Compound	Symmetry	Case	Method	Remark	Mean atomic volume [Å³ per atom]	experimental value
Fe$_2$PtPdNi$_2$	P2/m	-	MACE-MPA-0 (machine-learned potential)	-	13.2	-
Sb$_8$Te$_9$	R$\bar{3}$m	-1% uniaxial deformation along [11$\bar{2}$0]	PBE+D3(BJ)	-	31.2	unstrained Sb8Te9 (R-3m): volume 31.85 Å³/atom (293 K, diffraction)
CSi$_3$O$_8$	C2	-	MACE-MPA-0+D3(BJ) (machine-learned potential)	-	11.6	-
ordered PbS$_{0.2}$Te$_{0.8}$	I4/mmm	at 4.5 gigapascals	PET-MAD-S 1.6 (machine-learned potential)	-	30.5	-
gallium monoselenide	C2/m	-	LDA	doubtful: it relaxed to a cell whose proportions differ from the given one's by over 8%	23.3	GaSe (P63/mmc): volume 24.13 Å³/atom (diffraction)
RuCoNiSi$_6$	P3m1	under biaxial strain of +0.5% in the (10$\bar{1}$0) plane	PET-OMat-S (machine-learned potential)	-	13.8	-
ordered Ge$_{0.75}$Sn$_{0.25}$	P3m1	-	PBEsol	-	25.7	-
KNa$_3$Cr$_2$F$_{12}$	P$\bar{4}$m2	-	PBE+U	-	14.3	-
CuMg$_4$P$_3$	P$\bar{6}$m2	at 1 gigapascals	PBEsol	-	18.2	-
Fe$_9$PtPd$_2$	P4/mmm	-	MACE-MPA-0 (machine-learned potential)	-	13.0	-
TiTaAl6	P4/mmm	-1% biaxial strain in the (001) plane	EAM (force field)	-	16.8	-
ZnIn$_2$P$_2$Cl$_2$	R3m	-	LDA	-	24.6	-
BiFeO3	P4mm	at 3 GPa	LDA	-	12.2	BiFeO3 (R3c) at ambient pressure: volume 12.36 Å³/atom (296 K, diffraction)
ScTaCl$_8$	P2	-	PET-MAD-S 1.6+D3(BJ) (machine-learned potential)	-	26.1	-
HfTaSi2O8	C2/m	-0.75% biaxial strain in the (100) plane	PBE+D3(BJ)	-	12.3	-
InAl$_2$P$_3$	Imm2	-	PET-OMAD-S (machine-learned potential)	-	21.9	-
LaTaO4	I-4m2	+0.5% uniaxial strain along [110]	optB88-vdW	-	16.5	unstrained LaTaO4 (Cmc21): volume 13.72 Å³/atom (diffraction)
LuMo6S8	R-3	+2.4% biaxial strain in the (0001) plane	LDA	-	17.5	-
GeSi$_2$N$_4$	R3m	under biaxial strain of +1.2% in the (11$\bar{2}$0) plane	SevenNet-0 (machine-learned potential)	-	9.2	-
Li$_6$CuCl$_8$	Fm$\bar{3}$m	-	PBE	-	18.1	-
NaLiS2	P3m1	P3m1 order with 50% unlike pairs	MACE-MPA-0 (machine-learned potential)	-	19.9	-
ordered Ga$_{1.5}$Al$_{0.5}$O$_3$	Cm	+3.6% uniaxial deformation along [100]	CHGNet 0.3.0 (machine-learned potential)	-	10.7	-
Nb$_4$GeC$_3$	P$\bar{4}$3m	-	r2SCAN	-	16.3	-
HfGe$_2$SnO$_8$	P$\bar{4}$m2	-	PBE	-	11.0	-